Al3BN4 [R3m] by DFT-PBEsol => volume 9.4 Å³/atom
TiSiSe [P4/nmm] by DFT-r2SCAN (remark: doubtful: it relaxed to a cell whose proportions differ from the given one's by over 8%) => volume 17.4 Å³/atom
RbLiSe [P4/nmm], -1.2% uniaxial strain along [100] by rev-vdW-DF2 => volume 26.7 Å³/atom
Co5Si [P-62m] by DFT-PBEsol => volume 10.3 Å³/atom
LaLiO2 [P4/nmm] by mBEEF => volume 14.3 Å³/atom
PbAg7 [Fm-3m] by DFT-HSE06 => volume 19.0 Å³/atom
NiCoFe5 [Cm], biaxially strained by -3% in the (100) plane by GAM => volume 11.6 Å³/atom
pyrochlore Zr2Lu2O7 [Fd-3m] by MACE-MPA-0 (machine-learned potential) => volume 13.0 Å³/atom
Pt5Ni3Si4 [I-42m], I-42m site ordering, fraction of unlike pairs = 58% by PET-OMat-S (machine-learned potential) => volume 14.6 Å³/atom
Ti2ZrBaO7 [C2] by rigid-ion Morse (force field) => volume 15.2 Å³/atom
NiPtSi2 [Pm] by SevenNet-l3i5 (machine-learned potential) => volume 13.7 Å³/atom
CrTe [I-4m2] by DFT-r2SCAN (remark: not the ground state) => volume 27.4 Å³/atom; vs measured: CrTe (P63/mmc): volume 21.31 Å³/atom (diffraction)
Au3Ti [Pm-3m] by MACE-MPA-0 (machine-learned potential) => volume 17.8 Å³/atom
BaMnCO3F2 [P63/m], no spin by DFT-PBEsol => volume 12.0 Å³/atom; vs measured: BaMnCO3F2 (P63/m): volume 12.95 Å³/atom (diffraction)
L12 Pd3Ti [Pm-3m], biaxially strained by +2.4% in the (111) plane by DFT-PBEsol => volume 14.9 Å³/atom; vs measured: unstrained Pd3Ti (Pm-3m): volume 13.94 Å³/atom (diffraction)
InMg2SrGe [I4mm], at p = 1.5 GPa by DFT-r2SCAN => volume 24.6 Å³/atom